## Rb2AuBr (Fm-3m)
r2SCAN meta-GGA results
incompressibility: 16 GPa

## Sr4TeSe3 (R-3m)
PET-OMat-S+D3(BJ) (machine-learned potential) results
incompressibility: 42 GPa

## KCO3 (potassium peroxodicarbonate) (R-3c, No. 167)
HSE06 hybrid DFT results
incompressibility: 17 GPa

## Ca1 Cu2 Ge1 Si1 (I4mm, No. 107)
DFT (PBEsol) results
incompressibility: 96 GPa

## P2 Se1 Te1 Zr2 (Imm2, No. 44)
PET-OMat-S (machine-learned potential) results
incompressibility: 89 GPa

## Mg2GeSiP4 (I-4)
DFT (PBEsol) results
incompressibility: 72 GPa

## double perovskite Ba2MgMoO6
DFT (PBEsol) results
incompressibility: 135 GPa

## Cd3 S2 Te4 Zn3 (Cm, No. 8)
PET-OMAD-S (machine-learned potential) results
incompressibility: 49 GPa

## In1 Ta3 (Pm-3n, No. 223)
MACE-MPA-0 (machine-learned potential) results
incompressibility: 120 GPa

## Cu1 Hf1 Rh1 Sn1 (F-43m, No. 216)
DFT (PBEsol) results
incompressibility: 170 GPa

## Sr2HfPtO6 (C2/m)
DFT (PBEsol) results
incompressibility: 180 GPa

## Nb1 Ni1 (P4/nmm, No. 129)
DFT (PBEsol) results
incompressibility: 209 GPa

## FeSi (iron monosilicide) (Pm-3m, No. 221), at 9 GPa
r2SCAN meta-GGA results
incompressibility: 312 GPa
lab value: FeSi (Pm-3m): bulk modulus 225 GPa (powder, experimental equation of state to 67 GPa)

## Cd1 Li1 P1 (R-3m, No. 166)
DFT (PBEsol) results
incompressibility: 54 GPa

## Sn2Ge3Se2Te3 (R3m)
PET-OMat-S (machine-learned potential) results
incompressibility: 30 GPa

## Ca4PdZn (P4/mmm)
DFT (PBEsol) results
incompressibility: 30 GPa

## Cu1 Mg1 Zr4 (P4/mmm, No. 123)
DFT (PBEsol) results
incompressibility: 83 GPa

## NaLi2ScP2 (P-3m1)
PET-OMat-S+D3(BJ) (machine-learned potential) results
incompressibility: 53 GPa

## Ga2 La1 Ru2 (I4/mmm, No. 139)
DFT (PBEsol) results
incompressibility: 118 GPa

## Cd3 Hg1 S1 Te3 (R3m, No. 160)
DFT (PBEsol) results
incompressibility: 44 GPa

## F6 Hf1 Zn1 (Fm-3m, No. 225)
DFT (PBEsol) results
incompressibility: 91 GPa

## Co4 Si7 Sn1 (P-43m, No. 215)
PET-OMAD-S (machine-learned potential) results
incompressibility: 160 GPa

## Mg4Nb2O9 (P63/m)
SevenNet-l3i5+D3(BJ) (machine-learned potential) results
incompressibility: 127 GPa

## PbSi7C8 (R3m)
PET-OMat-S+D3(BJ) (machine-learned potential) results
incompressibility: 194 GPa